[MACE-MPA-0 (machine-learned potential)] MnZn in P4/mmm: volume = 13.6 Å^3/atom [experiment: MnZn (Pm-3m): volume = 14.47 Å³/atom (diffraction)]
[PET-OMAD-S (machine-learned potential)] NaLiPbGeCl6 in No. 146: volume = 25.6 Å^3/atom
[SOGGA] Pd2Cu5 in No. 12: volume = 12.2 Å^3/atom
[rev-vdW-DF2] Sb2Te2Se3 in C2/m (remark: doubtful): volume = 30.9 Å^3/atom
[HSE06] Li2GeS3 in No. 44: volume = 20.1 Å^3/atom
[PET-OMat-S (machine-learned potential)] Ti3MoC3N in No. 160: volume = 10.1 Å^3/atom
[GGA-PBEsol] Co8InGaAl6 in No. 69: volume = 11.7 Å^3/atom
[GGA-PBEsol] BaBF5 in Amm2: volume = 13.8 Å^3/atom
[GGA-PBEsol] HfZr5AlSb2 in No. 38: volume = 21.4 Å^3/atom
[GGA-PBEsol] Ta8Ag3Au in No. 1 (remark: doubtful: it relaxed to a cell whose proportions differ from the given one's by over 8%): volume = 17.5 Å^3/atom
[SevenNet-0+D3(BJ) (machine-learned potential)] LiO in No. 12: volume = 9.0 Å^3/atom [experiment: LiO (P63/mmc): volume = 8.47 Å³/atom (diffraction)]
[PBEsol+D3] MgCdSeTe in R3m: volume = 29.7 Å^3/atom
[GGA-PBEsol] KHS in R3m: volume = 22.3 Å^3/atom
[r²SCAN] RbBrF6 in R-3m: volume = 16.2 Å^3/atom
[GGA-PBEsol] Fe2PtNi in No. 139: volume = 12.1 Å^3/atom
[HSE06] Rb2H2Te in No. 15: volume = 31.5 Å^3/atom
[GGA-PBEsol] Cs2TlH3F6 in C2/m: volume = 21.5 Å^3/atom
[GGA-PBEsol] KLi2SbSe4 in I-42m: volume = 26.6 Å^3/atom
[PET-MAD-S 1.6 (machine-learned potential)] Y5ScN6 in No. 12: volume = 14.2 Å^3/atom
[LDA] CsLiCd3O4 in Cm: volume = 15.2 Å^3/atom
[SevenNet-0 (machine-learned potential)] Ti2FeIn in P4/mmm: volume = 16.4 Å^3/atom
[SevenNet-0 (machine-learned potential)] CoCu3Al6 in No. 156: volume = 14.5 Å^3/atom
[GGA-PBEsol] RuPb2 in No. 136: volume = 25.5 Å^3/atom
[SevenNet-l3i5 (machine-learned potential)] Tl4Cr2F2I3Cl3 in C2: volume = 30.3 Å^3/atom